DFT results

* AlGa3O6 (space group R3), -2% biaxial strain in the (0001) plane: PET-OMAD-S (machine-learned potential) volume 9.2 A^3/atom
* Mg3ZnO4 (space group P4/mmm), at 5 GPa: PET-OMat-S (machine-learned potential) volume 9.5 A^3/atom
* Co4Al3Fe (space group P4/mmm), +1% biaxial strain in the (100) plane: MACE-MPA-0 (machine-learned potential) volume 11.8 A^3/atom
* In3Sb3SeTe8 (space group Cm, no. 8): PET-OMat-S+D3(BJ) (machine-learned potential) volume 30.0 A^3/atom
* Ba2ZrSnO6 (space group P4/mmm, no. 123), (110)-plane biaxial strain: -2.4%: DFT-PBEsol volume 13.8 A^3/atom
* Ga2TeSe (space group P3m1): DFT (LDA) volume 26.1 A^3/atom
* HfWO5 (space group Pmn21, no. 31), (010)-plane biaxial strain: -2%: DFT-PBE volume 14.1 A^3/atom
* hexagonal iron selenide: DFT-PBEsol volume 14.8 A^3/atom; vs experiment: volume = 17.02 Å³/atom (diffraction)
* Na9Ga4 (space group Cmcm, no. 63), (001)-plane biaxial strain: -1.5%: PET-OMat-S (machine-learned potential) volume 26.2 A^3/atom
* TlScS2 (space group P63/mmc, no. 194), (0001)-plane biaxial strain: +2%: DFT-PBEsol volume 22.8 A^3/atom
* ordered In0.375Ga0.25Al0.375P (space group Cm, no. 8): DFT-r2SCAN volume 22.2 A^3/atom
* Li2Co3NbO8 (space group R-3m): MACE-MPA-0 (machine-learned potential) volume 10.2 A^3/atom